First-principles data

* CdHgS2 (Pna21), -0.75% biaxial strain in the (001) plane: HSE06 calculated min. direct gap 1.283 eV, direction-averaged hole mass mh (harmonic mean) 0.313 m_e, elastic strain energy 0.898 meV atom⁻¹, average in-plane stress (tensile positive) -0.745 GPa
* monoclinic SiO2 (No. 4): HSE06 calculated min. direct gap 7.454 eV [experiment: SiO2 (P42/mnm): optical gap 8.75 eV (single crystal, 290 K, optical absorption threshold)]